Computed values

formula & space group & case & functional & remark & result & experiment \\
\hline
Au$_{2}$Cl$_{5}$Cs$_{2}$I & Pmm2 & - & DFT (r2SCAN) & - & mass per unit volume 4.87 g/cc; energy above the lowest-energy combination of other phases 5 meV atom⁻¹; cohesive energy per atom 2.79 eV per atom & - \\
Ca4FeO5 & R-3m & - & r²SCAN+U & - & cell volume per atom 12.9 Å³/atom & - \\
BeF$_{6}$Pb$_{2}$ & C2/c & - & hybrid DFT (HSE06) & - & calculated electronic band gap 6.14 eV & - \\
GaGe$_{2}$Sr & P-3m1 & - & DFT (r2SCAN) & - & magnetic moment 0.00 μ_B/atom & - \\
β-P$_{4}$Ru & - & - & DFT (PBE) & - & cell volume per atom 15.8 Å³/atom & volume = 15.44 Å³/atom (diffraction) \\
ClIPd & R-3 & - & r²SCAN+rVV10 & - & mass per unit volume 5.46 g/cc; energy above the lowest-energy combination of other phases 14 meV atom⁻¹; cohesive energy per atom 2.88 eV per atom & - \\
CsKCd2F6 & R32 & - & r²SCAN+rVV10 & - & magnetic moment 0.00 μ_B/atom & - \\
LaN & Pnma & - & optB88-vdW & - & mass per unit volume 6.81 g/cc & LaN (cubic, Fm-3m): density = 6.73 g/cm³ (298 K) \\
O$_{4}$OsRb$_{2}$ & I4/mmm & - & r²SCAN+rVV10 & - & cell volume per atom 15.2 Å³/atom & - \\
AlAu$_{2}$Ca & R-3m & - & DFT (r2SCAN) & - & magnetic moment 0.00 μ_B/atom & - \\
BLuRu$_{3}$ & Pm-3m & - & DFT (r2SCAN) & - & formation energy from the elements -0.34 eV per atom & - \\
K$_{2}$O$_{6}$OsTa & R-3m & - & r²SCAN+rVV10 & - & magnetic moment 0.00 μ_B/atom & - \\
AsBaLiP$_{6}$ & P-1 & - & DFT (r2SCAN) & - & formation energy from the elements -0.51 eV per atom & - \\
F$_{4}$FeLi & R-3 & - & DFT (r2SCAN) & - & mass per unit volume 3.54 g/cc; energy above the lowest-energy combination of other phases 43 meV atom⁻¹; cohesive energy per atom 4.39 eV per atom & - \\
CoFeGeRu & P2$_{1}$/m & - & DFT (r2SCAN) & - & cell volume per atom 12.6 Å³/atom & - \\
CCl$_{2}$Sc$_{2}$ & R-3m & - & diffusion Monte Carlo on cohesion (with LDA's fixed nodes) & - & E$_{coh}$ (DMC) 5.40 eV per atom & - \\
Cu2O & Pn-3m & compare: mixture & RPBE & - & RPBE equilibrium volume 13.76 Å³/atom; E$_{form}$ (GGA-RPBE) -0.337 eV per atom & volume = 12.97 Å³/atom (diffraction), formation enthalpy = -168.6 kJ/mol, or -0.5825 eV/atom (cubic) \\
NdAsTe & I4/mmm & - & DFT (PBE) & 4f levels left out & calculated electronic band gap 0.00 eV & - \\
NiO$_{2}$Pd & R-3m & - & DFT (PBEsol) & - & cell volume per atom 10.4 Å³/atom & - \\
Al$_{4}$LaPd & Pmma & - & DFT (r2SCAN) & - & cell volume per atom 19.4 Å³/atom & - \\
BeCaF$_{4}$ & P2$_{1}$/c & - & DFT (r2SCAN) & - & electronic contribution to the dielectric constant from r2SCAN 2.09 & - \\
LuNiP & P-6m2 & - & DFT (r2SCAN) & - & cell volume per atom 15.9 Å³/atom & - \\
Fe(OH)$_{3}$·H$_{2}$O & Pc & - & r²SCAN+U+rVV10 & - & cell volume per atom 7.0 Å³/atom & - \\
Cl$_{2}$O$_{7}$V$_{8}$ & P-3m1 & - & r²SCAN+rVV10 & - & cell volume per atom 11.3 Å³/atom & - \\